Calculated properties

formula, space group, case, method, remark, result, lab value
Ni3 Pd1, "Fm-3m, #225", -, GGA-PBE, -, N(E) within ~0.2 eV of E_F 1.535 states/eV per atom; mean Fermi speed 2.450 10⁵ m/s; near-E_F spin polarization -67.12 %; max. atomic spin moment m_s 0.668 Bohr magnetons, -
Ba2 Cu3 Lu1 O6, "P4/mmm, #123", -1% (110) biaxial strain, r²SCAN, -, "N(E) within ~0.4 eV of E_F 0.319 states/eV per atom; total energy per atom referenced to zero strain 1.768 meV per atom; average in-plane normal stress (+ tensile, − compressive) -2.074 GPa", -
Ge2 Pt1 Zr1, "Pmc2₁, #26", -, GGA-PBE, doubtful: it includes the strain energy of another functional's geometry, ΔH_f -0.5 eV/atom, -
N7 Nb1 Ti4 Zr2, "R-3m, #166", "ε_biax = +1.5% in the (0001) plane, all other strains zero", GGA-PBE, -, "N(E) within ~0.4 eV of E_F 0.425 states/eV per atom; total energy per atom referenced to zero strain 8.451 meV per atom; average in-plane normal stress (+ tensile, − compressive) 8.559 GPa", -
In3 O6 Sc1, "R3, #146", -, DFT-LDA, doubtful: it includes the strain energy of another functional's geometry, ΔH_f -2.3 eV/atom, -
NaAgBr2, P4/mmm, -, DFT-LDA, doubtful: it includes the strain energy of another functional's geometry, ΔH_f -1.1 eV/atom, -
As5 Ga3 In3 Sb1, "Pm, #6", -, GGA-PBE, -, smallest first-neighbour distance of gallium 2.502 Å; longest Ga–X distance (X = first-shell neighbor) 2.638 Å, -
Ca1 Mn2 Sb2, "P-3m1, #164", -, r²SCAN, -, max. atomic spin moment m_s 4.242 Bohr magnetons, "ordered moment 3.4 μB (for Mn, neutron diffraction)"
PtGe4Se2Te3, Cm, -, PET-MAD-S 1.6 (machine-learned potential), without LO-TO splitting, highest phonon wavenumber at q = 0 (without LO–TO splitting) 180 1/cm, -
SrAg4PbO4, C2, -1.5% biaxial strain in the (010) plane, HSE, -, calculated smallest direct gap 3.026 eV, -
ordered Mg₀.₂₅Zn₀.₇₅O, "I-42m, #121", +1.5% (001) biaxial strain, GGA-PBEsol, -, "total energy per atom referenced to zero strain 1.328 meV per atom; average in-plane normal stress (+ tensile, − compressive) 1.276 GPa", -
WS₂ (tungsten(IV) sulfide), -, two-dimensional (2D) nanosheet, r²SCAN, -, E_vac − E_CBM 4.0 eV, -
ordered PbZr₀.₅Ti₀.₅O₃, "R3m, #160", -, rSCAN, doubtful: it includes the strain energy of another functional's geometry, ΔE relative to P4/mmm -42.85 meV per atom, -
Mo3 Ru1 Si8, "Cmmm, #65", -1% [010] uniaxial strain, GGA-PBEsol, -, N(E) within ~0.4 eV of E_F 0.322 states/eV per atom; total energy per atom referenced to zero strain 1.741 meV per atom; uniaxial normal stress (compression negative) -3.690 GPa, -
Al1 N5 Sc2 Y2, "Cm, #8", -3.6% [100] uniaxial strain, GGA-PBEsol, -, cell volume per atom 12 A^3/atom, -
Mn2BiBr, R3m, -, rev-vdW-DF2, -, density 7.365 g/cc; average nearest-neighbor distance ⟨d_NN⟩ 2.544 Å; a-axis lattice constant 3.671 Å; unit cell dimension c 23.11 Å; mean distance d_avg of the 3 nearest atoms from the Bi site 2.778 Å, -
Cr3 S4, -, "two-dimensional (2D) nanosheet, lattice parameters set to Cr₃Se₄ values", WC, -, calculated energy band gap 0.0 eV, -
La1 O8 Si2 Ta1, "I-4m2, #119", -, GGA-PBEsol, -, a-axis lattice constant 6.864 Å; unit cell dimension c 5.987 Å; density 5.934 g/cc; average nearest-neighbor distance ⟨d_NN⟩ 1.744 Å, -
cubic perovskite thallium manganese trifluoride, -, -, r²SCAN, -, electron band mass 0.48 m_0, -
B2 VRu, Pm-3m, +2% biaxial strain in the (001) plane, r²SCAN, -, calculated energy band gap 0.0 eV, "unstrained VRu (CsCl type, Pm-3m): band gap 0 eV (a metal, no gap)"
GeTi2O6, C2, -, HSE, -, calculated energy band gap 5.6 eV, -
ordered InP₀.₂₅As₀.₇₅, "Cm, #8", -, r²SCAN, -, mean distance d_avg of the 4 nearest atoms from the In site 2.623 Å, -
ordered Ta₀.₅Nb₀.₅Co₃Al₂, "Pmm2, #25", -, PET-OMat-S (machine-learned potential), -, bulk modulus K 166 GPa, -
purple gold (AuAl₂), -, "+1.6% [001] uniaxial strain, lateral dimensions fixed", GGA-PBE, -, N(E) within ~0.2 eV of E_F 0.310 states/eV per atom; mean Fermi speed 10.81 10⁵ m/s; total energy per atom referenced to zero strain 1.858 meV per atom; uniaxial normal stress (compression negative) 2.025 GPa, -
ordered In₀.₅Ga₀.₂₅Al₀.₂₅As, "R3m, #160", "-2.25% [0001] uniaxial strain, lateral dimensions fixed", DFT-LDA, -, average nearest-neighbor distance ⟨d_NN⟩ 2.471 Å; smallest first-neighbour distance of aluminum 2.419 Å; longest Al–X distance (X = first-shell neighbor) 2.479 Å, -
InSe, -, "sheet, +4% uniaxial strain along a shortest lattice vector, other dimensions held", HSE, -, calculated energy band gap 2.2 eV, -
hexagonal manganese monoantimonide, -, "ε_biax = +2% in the (0001) plane, all other strains zero", GGA-PBE, doubtful, total energy per atom referenced to zero strain 6.218 meV per atom, -
Cd3 Pb1 Se4, "R3m, #160", -, GGA-PBEsol, -, electron band mass 0.21 m_0, -
Sr2MnFeO6, P4/mmm, -, DFT-LDA, -, N(E) within ~0.2 eV of E_F 0.370 states/eV per atom; near-E_F spin polarization 37.81 %; max. atomic spin moment m_s 2.756 Bohr magnetons, -
As1 Br1 Ga2, "R3m, #160", +1% (0001) biaxial strain, DFT-LDA, -, calculated smallest direct gap 1.379 eV, -
ordered Ga₀.₅Al₀.₅N, "P3m1, #156", -, SevenNet-0 (machine-learned potential), -, ΔH_f -1.0 eV/atom, -
La2 Mg17 Mn4, "Cm, #8", -, GGA-PBE, -, ΔH_f 0.1 eV/atom, -